Calculated properties

Task: estimate the DFT-r2SCAN result for Pt2AuGa in P4/nmm.
Answer: volume 15.5 Å³ per atom

Task: estimate the HSE06+D3 result for CsKMg(CO3)2 in R-3m.
Answer: volume 13.4 Å³ per atom

In experiments on VRh (P4/mmm), the volume is 13.58 Å³/atom (diffraction).
Task: estimate the r2SCAN+rVV10 result for VRh in Cmmm.
Answer: volume 13.3 Å³ per atom

Task: estimate the DFT-r2SCAN result for BaSrAl6 in Pmma.
Answer: volume 25.1 Å³ per atom

Task: estimate the r2SCAN+rVV10 result for KLiO2 in Cmme.
Answer: volume 12.2 Å³ per atom

Task: estimate the DFT-r2SCAN result for Ti2Ni2In in P4/mbm.
Answer: volume 14.7 Å³ per atom

Task: estimate the DFT-r2SCAN result for KNaTiO3 in C2/c.
Answer: volume 14.2 Å³ per atom

In experiments on Pr2O2Te (I4/mmm), the volume is 21.16 Å³/atom (diffraction).
Task: estimate the DFT-r2SCAN result for Pr2O2Te in I4/mmm.
Answer: volume 21.9 Å³ per atom

Task: estimate the DFT-PBE result for La3InC in Pm-3m.
Answer: volume 28.9 Å³ per atom

Q: What does r2SCAN+U give for BiMn2O6 in C2/m?
A: The volume is 11.7 Å³ per atom.

In the lab, SnO2 (P42/mnm) shows a volume of 11.92 Å³/atom (diffraction).
Q: What does DFT-PBE give for fluorite-type SnO2 in Fm-3m?
A: The volume is 11.3 Å³ per atom.

When RhSn (P213) is measured, the volume is 16.92 Å³/atom (diffraction).
Q: What does DFT-PBEsol give for RhSn in Pnma?
A: The volume is 18.3 Å³ per atom.

Q: What does r2SCAN+rVV10 give for AcCBr in C2/m?
A: The volume is 27.4 Å³ per atom.

Q: What does DFT-r2SCAN give for GdBeB in P-6m2?
A: The volume is 14.5 Å³ per atom.

In experiments on ZnCl2 (P21/c), the volume is 25.10 Å³/atom (diffraction).
Q: What does rev-vdW-DF2 give for ZnCl2 in R-3m?
A: The volume is 21.3 Å³ per atom.

Task: estimate the DFT-PBE result for CsNi2S4 in R-3m.
Answer: volume 23.4 Å³ per atom

In the lab, CsPbF3 (Pm-3m) shows a volume of 22.12 Å³/atom (diffraction).
Task: estimate the DFT-r2SCAN result for cubic CsPbF3 in Pm-3m.
Answer: volume 22.6 Å³ per atom

Q: What does r2SCAN+U give for Sr2NiMnO6 in Fm-3m?
A: The volume is 11.3 Å³ per atom.

Task: estimate the DFT-r2SCAN result for C11H9O10 in R-3.
Answer: volume 12.9 Å³ per atom

Experimentally, KClO3 (P21/m) has a volume of 17.05 Å³/atom (diffraction).
Q: What does r2SCAN+rVV10 give for monoclinic Berthollet's salt?
A: The volume is 16.3 Å³ per atom.

Q: What does DFT-r2SCAN give for MgHgBi in Pnma?
A: The volume is 27.1 Å³ per atom.

Experiment gives CaSn(BO3)2 (R-3) a volume of 10.96 Å³/atom (diffraction).
Q: What does DFT-r2SCAN give for CaSn(BO3)2 in R-3?
A: The volume is 11.0 Å³ per atom.

Task: estimate the DFT-r2SCAN result for RhAuZn2 in I4/mmm.
Answer: volume 14.3 Å³ per atom

Experiment gives Tl3AsSe3 (R3m) a volume of 28.50 Å³/atom (diffraction).
Task: estimate the DFT-r2SCAN result for thallium arsenic selenide in R3m.
Answer: volume 30.1 Å³ per atom